{"compound": "FeTaO4 (iron(III) tantalate)", "space_group": "I-4m2, No. 119", "system": "(001) in-plane biaxial strain of -2.4%", "method": "r2SCAN0", "net magnetic moment [μB per atom]": 0.00}
{"compound": "ZnTe (zinc telluride)", "space_group": "P6422, No. 181", "system": "(11-20) in-plane biaxial strain of +1.2%", "method": "r2SCAN", "volume [Å³ per atom]": 26.3, "expt.": "unstrained ZnTe (F-43m): volume = 28.08 Å³/atom (diffraction)"}
{"compound": "In5Tl3S4", "space_group": "P3m1, No. 156", "method": "PBEsol", "volume [Å³ per atom]": 25.8}
{"compound": "Ta2Nb3W", "space_group": "R-3m", "method": "HSE06", "formation energy [eV per atom]": 0.01}
{"compound": "W2PbBaO6", "space_group": "Fm-3m, No. 225", "method": "PET-OMAD-S (machine-learned potential)", "remark": "doubtful: the cell and its end members may not have kept one structure", "energy of mixing from BaWO3 and PbWO3 in the Pm-3m structure [meV/atom]": -2.306}
{"compound": "FeIr4", "space_group": "R-3m, No. 166", "method": "r2SCAN", "density of states within about 0.2 eV of the Fermi level [states/eV per atom]": 0.901, "spin polarisation near the Fermi level [%]": -14.25, "largest spin moment on one atom [μB]": 3.073}
{"compound": "ZnTi3B4", "space_group": "Pmmm, No. 47", "method": "PET-OMAD-S (machine-learned potential)", "formation energy [eV per atom]": -0.89}
{"compound": "CdHgZn2Se4", "space_group": "Cm", "system": "+1% uniaxial strain along [100]", "method": "PET-MAD-S 1.6+D3(BJ) (machine-learned potential)", "remark": "without LO-TO splitting", "highest zone-center phonon frequency [cm⁻¹]": 213}
{"compound": "NbSi", "space_group": "Pnma, No. 62", "method": "r2SCAN-L", "formation energy [eV per atom]": -0.50}
{"compound": "Mo2WSe2Te4", "space_group": "P3m1, No. 156", "system": "(0001) in-plane biaxial strain of +1%", "method": "rVV10", "remark": "without LO-TO splitting", "highest zone-center phonon frequency [cm⁻¹]": 276}
{"compound": "VTiC", "space_group": "I41md, No. 109", "method": "SevenNet-l3i5 (machine-learned potential)", "remark": "doubtful: it relaxed to a cell whose proportions differ from the given one's by over 8%; without LO-TO splitting", "highest zone-center phonon frequency [cm⁻¹]": 753}
{"compound": "Al3NPAs", "space_group": "P3m1, No. 156", "system": "(11-20) in-plane biaxial strain of +0.5%", "method": "r2SCAN", "lattice constant a [Å]": 3.671, "lattice constant c [Å]": 9.123, "density [g/cm³]": 3.147, "mean distance to the nearest neighbour [Å]": 2.147, "shortest distance from P to its first shell of neighbours [Å]": 2.297, "longest distance from P to its first shell of neighbours [Å]": 2.353}